GGA-PBEsol gives hexagonal ZrSiC$_2$ (P6$_3$mc) (biaxial ε$_∥$ = -2%, (10-10) plane) (remark: doubtful: the k-points may have missed a band edge, or a crossing of bands) an effective mass of electrons of 0.22 m0. PET-OMat-S (machine-learned potential) predicts that tetragonal CoFeN$_2$ (P-4m2) has a ΔE$_f$ of -0.10 eV per atom. GGA-PBEsol gives PdPtSn2 (Pmn21) a mean atomic volume of 19.1 Å³ per atom. r²SCAN predicts that hexagonal Hg (P6/mmm) (+1.6% [0001] uniaxial strain, lateral dimensions fixed) has an avg. NN distance r$_{NN}$ of 3.181 angstrom, a d$_{min}$(Hg–first shell) of 3.144 angstrom and a d$_{max}$ from Hg to its first coordination shell of 3.540 angstrom. r²SCAN predicts that LiV$_2$O$_4$ spinel (+1.5% (001) biaxial strain, out-of-plane dimension fixed) has a total magnetic moment per atom of 0.43 μB/atom. MACE-MPA-0 (machine-learned potential) predicts that cubic Lu$_2$Si$_2$O$_7$ (Fd-3m) has a mean atomic volume of 9.9 Å³ per atom. Experimentally, Lu2Si2O7 (C2/m) has a volume of 12.51 Å³/atom (293 K, diffraction). r²SCAN predicts that CeRu₂Si₂ (I4/mmm, No. 139) (under biaxial strain of -1% in the (001) plane) (remark: doubtful) has a DOS within ~0.2 eV of E$_F$ of 1.070 states/eV per atom. GGA-PBEsol predicts that a freestanding sheet of PbSe has a calculated E$_{gap}$ of 1.15 eV. SevenNet-l3i5 (machine-learned potential) gives monoclinic ScAlN$_2$ (Cm) a mean atomic volume of 12.2 Å³ per atom. RPBE predicts that half-Heusler TiPtGe has a mean atomic volume of 18.2 Å³ per atom. r²SCAN predicts that tetragonal CaPbSn$_2$O$_6$ (P4mm) (fixed CaPbTi$_2$O$_6$ cell) has a calculated E$_{gap}$ of 3.65 eV. GGA-PBE gives NbOsO4 (Cmmm) (+1% uniaxial strain along [100]) a calculated E$_{gap}$ of 0.00 eV. r²SCAN predicts that trigonal AuAlS$_2$ (P-3m1) has a mean atomic volume of 17.5 Å³ per atom. GGA-PBE predicts that monoclinic InAu$_7$O$_4$ (C2/m) (remark: doubtful) has a unit cell dimension a of 7.235 angstrom, an avg. NN distance r$_{NN}$ of 2.113 angstrom, a d$_{min}$(O–first shell) of 2.067 angstrom and a d$_{max}$ from O to its first coordination shell of 2.130 angstrom. MACE-MPA-0 (machine-learned potential) predicts that Mn2CuAl (Pmmm) has a mean atomic volume of 13.0 Å³ per atom. GGA-PBE predicts that monoclinic Nb$_4$AsP$_3$ (C2) (+2.4% uniaxial deformation along [010]) has a unit cell dimension a of 4.749 angstrom, a lattice parameter b of 11.78 angstrom, a cell parameter along the c axis of 4.749 angstrom, a mass per unit volume of 6.742 g/cm³, an avg. NN distance r$_{NN}$ of 2.557 angstrom and a d$_{min}$(P–first shell) of 2.546 angstrom.